Calculated properties

PoCl2 [P4/mmm], started as P4/mmm by PET-MAD-S 1.6 (machine-learned potential) → volume 28 Å³ per atom [lab value: PoCl2 (Pmmm): volume 23.77 Å³/atom (diffraction)]
PbSnZnSe3 [I4mm], at 2 GPa by PET-MAD-S 1.6 (machine-learned potential) → volume 25 Å³ per atom
Be8CoIrAl2 [P-4m2] by r2SCAN meta-GGA → volume 9 Å³ per atom
Cu3AlTe4 [I-42m], +2% uniaxial strain along [001] by DFT (PBEsol) → volume 26 Å³ per atom
Rh3Ni3Ru2Al8 [P4mm] by PET-OMat-S (machine-learned potential) → volume 13 Å³ per atom
Ti4VIn3 [I4/mmm] by r2SCAN+SOC → volume 18 Å³ per atom
CdBr2 [I-42d] by DFT (PBEsol) → volume 34 Å³ per atom
Cu2BiSbS2F4 [Amm2] by DFT (PBEsol) → volume 17 Å³ per atom